First-principles data

formula & space group & case & theory & result & lab value \\
\hline
Hf$_2$Zr$_2$Al$_3$ & Cmmm & neutral missing Hf atom, 28-atom supercell & N12 & density of states N(E) averaged over approximately E$_F$ ± 0.4 eV 0.721 states/eV per atom & - \\
MgCdHgS$_3$ & Imm2 & (010)-oriented surface, 6.2 Å thick & PBEsol & electron affinity χ 4.2 eV & - \\
MnAsSe & P2$_1$/c & (001)-oriented surface, 8.0 Å thick & PBEsol & average nearest-neighbor distance 2.298 Å; slab thickness between the outermost nuclei 6.464 Å; shortest interatomic distance 2.260 Å & - \\
Ca4Ag16BiSb3 & P-43m & - & PBEsol & density of states N(E) averaged over approximately E$_F$ ± 0.4 eV 0.344 states/eV per atom; arithmetic mean of the Voigt and Reuss shear moduli 26.12 GPa; Hill-averaged Young's modulus 70.76 GPa; max. Γ phonon freq. (computed cell) 223.7 cm⁻¹; energy relative to the composition-weighted average of CaAg$_4$Bi and CaAg$_4$Sb in their F$\bar{4}$3m forms -0.626 meV per atom; Poisson's ratio (Voigt–Reuss–Hill average) 0.354 & - \\
Hg$_4$ZnSeTe$_4$ & I$\bar{4}$ & neutral native Te interstitial, 30 atoms per supercell, pure elements as reference & PET-OMAD-S+D3(BJ) (machine-learned potential) & energy of formation 1.3 eV & - \\
orthorhombic nickel germanide & - & - & PET-OMAD-S (machine-learned potential) & average volume per atom 13 Å^3/atom & volume = 13.40 Å³/atom (diffraction) \\
lanthanum niobate & I4$_1$/a & (101)-oriented surface, 14.6 Å thick & r²SCAN & electron affinity χ 0.9 eV & - \\
ZrPt3S3Se5 & Pm & Cl substituting for S (next to 2 Pt and 1 Zr), 1 in 6 & HSE06+D3(BJ) & substitution energy E$_{sub}$ 0.3 eV & - \\
MgZrNi$_2$ & Amm2 & (010)-oriented surface, 6.7 Å thick & PBEsol & density of states N(E) averaged over approximately E$_F$ ± 0.2 eV 0.913 states/eV per atom & - \\
LaPtSi$_2$ & C2/c & Ni at the Si position (3-fold site), 1 of 16 replaced & HSE06 & density of states N(E) averaged over approximately E$_F$ ± 0.4 eV 0.322 states/eV per atom & - \\
cooperite (platinum(II) sulfide) & - & Lu at the Pt position, 1 of 16 replaced & SevenNet-l3i5 (machine-learned potential) & substitution energy E$_{sub}$ -2.7 eV & - \\
Zr3SiGe2 & C2/c & - & r²SCAN & avg. distance from Si to its 9 NNs 2.754 Å; avg. distance from Ge to its 9 NNs 2.772 Å & - \\
IrRh$_2$Pt & P4/mmm & - & HISS & density of states N(E) averaged over approximately E$_F$ ± 0.4 eV 0.764 states/eV per atom & - \\
SnSi$_3$C & R3m & neutral missing Si atom (site 6 of 6), 40-atom supercell & PBEsol & density of states N(E) averaged over approximately E$_F$ ± 0.4 eV 0.151 states/eV per atom & - \\
W$_2$MoReS$_8$ & Imm2 & Ta at the W position, 1 of 4 replaced & r²SCAN+rVV10 & substitution energy E$_{sub}$ -1.3 eV & - \\
CuAlS2 & P-4m2 & Co substituting for Cu, 1 in 16 & r²SCAN & lattice parameter a 3.706 Å; lattice parameter c 5.332 Å; average nearest-neighbor distance at the 4-coordinate dopant site 2.276 Å; lattice volume change on a per-atom basis -0.032 % & - \\